Simulation summary

wurtzite InN (space group P63mc) was studied in PBEsol0, where its computed bandgap equals 1.17 eV. When it is measured, the band gap is 0.7 eV (photoluminescence).
Within GGA-PBEsol, monoclinic SnMgHgSe₂S₂ (space group C2, No. 5) is found to have a calculated density of 5.032 g cm⁻³, a mean nearest-neighbour distance of 2.479 Å, a length of lattice vector a of 8.112 Å, a length of lattice vector b of 11.04 Å, a unit-cell parameter c of 5.786 Å and a lattice parameter β (conventional cell) of 133.9 degrees.
rhombohedral ordered Ga₀.₅Al₁.₅O₃ (space group R3, No. 146) (-1.5% biaxial strain in the (11-20) plane) was studied in GGA-PBEsol, where its volume equals 8.7 Å3/atom.
orthorhombic GeF₂ (space group P2₁2₁2₁, No. 19) was studied in HSE, where its computed direct band gap equals 5.625 eV.